DFT results

According to r2SCAN+U, spinel ZnFe2O4 (Fd-3m) has a highest magnetic moment on any atom of 4.01 Bohr magnetons, a J<sub>s</sub> of 0.00 T and an energy advantage of parallel spin alignment over the best alternative arrangement of -6 meV per magnetic atom. As measured, it has an ordered moment of 4 μB (spinel, for Fe, extrapolated to 0 K). As measured, ZnFe2O4 (spinel, Fd-3m) has a saturation magnetisation of 0.319 T (film, nanostructure, sputtered, annealed 200 C in air, nanocrystalline, cation-disordered, field in plane). At the r2SCAN+rVV10 level, monoclinic PtSn<sub>3</sub>O<sub>5</sub> (Pc, #7) shows a V/N of 13.9 Å^3/atom. At the DFT (r2SCAN) level, monoclinic Mn<sub>2</sub>CuAl<sub>3</sub> (C2/m, #12) shows a shear modulus G of 74 GPa and an elastic modulus (E) of 180 GPa. According to r2SCAN+rVV10, Ir2Sb3O6 (P21/c) (no spin) has an enthalpy of formation of -0.92 eV per atom. At the hybrid DFT (HSE06) level, chalcopyrite MgSiP2 (I-42d) shows an enthalpy of formation of -0.50 eV per atom. According to DFT (PBEsol), tetragonal Ti<sub>2</sub>Co<sub>3</sub>RhIn<sub>2</sub> (P4/nmm, #129) has a density ρ of 9.03 g/cm³, an energy relative to the most stable decomposition products of 9 meV/atom and a density of states at the Fermi energy of 0.39 per eV per atom. At the r2SCAN+rVV10 level, monoclinic Zr<sub>2</sub>S<sub>5</sub> (C2/m, #12) shows a V/N of 21.6 Å^3/atom. According to DFT (r2SCAN), Ag4Cu5O10 (P-1) has a net magnetization of 0.00 Bohr magnetons per atom. According to r2SCAN+rVV10, MnSb2Se5 (P21/m) has a density ρ of 5.58 g/cm³, an energy relative to the most stable decomposition products of 41 meV/atom, a crystal binding energy relative to isolated atoms of 3.22 eV per atom and a density of states at the Fermi energy of 0.16 per eV per atom. At the r2SCAN+rVV10 level, triclinic TiWO<sub>5</sub> (P-1, #2) shows a V/N of 11.2 Å^3/atom. According to r2SCAN+rVV10, Ge3MoN4 (Pmc21) has a V/N of 12.3 Å^3/atom. At the DFT (r2SCAN) level, orthorhombic CeReRuB<sub>6</sub> (Imm2, #44) shows a V/N of 10.1 Å^3/atom. According to r2SCAN+rVV10, orthorhombic ScAlZrSe<sub>5</sub> (Pmn2<sub>1</sub>, #31) has a V/N of 26.5 Å^3/atom. At the r2SCAN with independent particles and HSE06's gap, at 589 nm level, triclinic Rb<sub>4</sub>NaGeO<sub>3</sub>(NH)(NH<sub>2</sub>) (P-1, #2) (gap: HSE06, wavelength: 589, thickness: 500) shows a refractive index at 589 nm (for photon energies below the direct gap) of 1.68 and a birefringence at 589 nm (if below the direct band gap) of 0.041. At the hybrid DFT (HSE06) level, orthorhombic Na<sub>3</sub>Ni<sub>7</sub>Al<sub>6</sub>O<sub>24</sub> (Amm2, #38) shows a net magnetization of 0.07 Bohr magnetons per atom. According to r2SCAN+rVV10, the (0001) surface plane of rhombohedral Sb<sub>2</sub>Po<sub>2</sub>Te (R-3m, #166) has an ionization energy of 4.63 eV. At the the learned potential PET-MAD, at its own relaxed structure and not DFT's level, orthorhombic Hf<sub>2</sub>ZrN<sub>4</sub> (Cmcm, #63) shows a MLIP-relaxed volume of 11.88 Å^3/atom, a MLIP formation energy (MLIP-relaxed structures) of -1.892 eV per atom and a machine-learned force field energy above the hull of competing phases at MLFF-optimised geometries of -18 meV/atom. At the DFT (r2SCAN) level, ScBe3P3 (P63/mmc) shows a V/N of 14.9 Å^3/atom. At the hybrid DFT (HSE06) level, rock-salt CaSe (Fm-3m, #225) shows a theoretical direct gap E<sub>g</sub>^dir of 4.03 eV. Experiment gives it a smallest direct gap of 4.9 eV. At the r2SCAN+rVV10 level, orthorhombic Cu<sub>3</sub>AlAs<sub>2</sub> (Pmm2, #25) shows a V/N of 16.3 Å^3/atom. At the DFT (r2SCAN) level, tetragonal MgIn<sub>2</sub>SiN<sub>4</sub> (P4<sub>2</sub>/nnm, #134) shows a net magnetization of 0.00 Bohr magnetons per atom. At the DFT (r2SCAN) level, hexagonal Ru<sub>3</sub>H (P6<sub>3</sub>/mmc, #194) shows a V/N of 10.7 Å^3/atom. At the PET-MAD, harmonic, on a structure that the potential relaxed and DFT didn't level, monoclinic CrSi<sub>3</sub> (P2<sub>1</sub>/m, #11) shows a lowest Γ-point optical phonon frequency from a machine-learned potential (negative if imaginary) of -50 cm^-1, a highest Γ-point phonon frequency without LO-TO splitting (machine-learning potential) of 527 cm^-1, a lowest phonon frequency at cell-doubling wavevectors from a machine-learning potential (negative if imaginary) of -50 cm^-1, a wavenumber of the largest imaginary mode from a machine-learned force field (written as negative, 0 if absent) of -50 cm^-1 and a highest phonon wavenumber calculated with a machine-learning force field of 538 cm^-1. According to r2SCAN+D4, trigonal CoTe<sub>2</sub> (P-3m1, #164) has a V/N of 22.6 Å^3/atom. In the lab, CoTe2 (Pnnm) shows a volume of 21.60 Å³/atom (diffraction). According to DFT (r2SCAN), monoclinic Co<sub>2</sub>Pd<sub>7</sub>Te<sub>6</sub> (C2, #5) has a density ρ of 8.60 g/cm³, an energy relative to the most stable decomposition products of 68 meV/atom and a density of states at the Fermi energy of 0.41 per eV per atom. According to hybrid DFT (HSE06), monoclinic SiS<sub>2</sub> (P2<sub>1</sub>/c, #14) has a theoretical E<sub>gap</sub> of 3.95 eV. According to DFT (r2SCAN), the (10-11) surface plane of hexagonal Ta<sub>2</sub>OsC (P6<sub>3</sub>/mmc, #194) has a WF of 4.59 eV. According to hybrid DFT (HSE06), trigonal Sc<sub>4</sub>V<sub>2</sub>O<sub>9</sub> (P-3c1, #165) (remark: the magnetic order is undecided) has a highest magnetic moment on any atom of 1.53 Bohr magnetons, a J<sub>s</sub> of 0.00 T and an energy advantage of parallel spin alignment over the best alternative arrangement of -6 meV per magnetic atom. At the DFT (r2SCAN) level, triclinic Sc<sub>3</sub>O<sub>4</sub> (P-1, #2) shows an enthalpy of formation of -3.59 eV per atom. At the RPBE against the same mixture relaxed again level, monoclinic Na<sub>5</sub>LiB<sub>6</sub>O<sub>12</sub> (C2, #5) (compare: mixture) shows an energy above the competing-phase mixture (RPBE) of 146 meV/atom. At the DFT (r2SCAN) level, tetragonal SrMo<sub>2</sub>O<sub>7</sub> (P4/mbm, #127) shows a density ρ of 3.89 g/cm³, an energy relative to the most stable decomposition products of 128 meV/atom and a crystal binding energy relative to isolated atoms of 5.66 eV per atom. According to DFT (r2SCAN), NbMn6Al6Si8 (C2) has an enthalpy of formation of -0.25 eV per atom.